How well do first-principles methods describe Au7P10I (P-31m)?

Volume
- measured: 20.44 Å³/atom (diffraction)
- calculated, r2SCAN meta-GGA: 20.86 Å³/atom
- calculated, GGA-PBE: 21.29 Å³/atom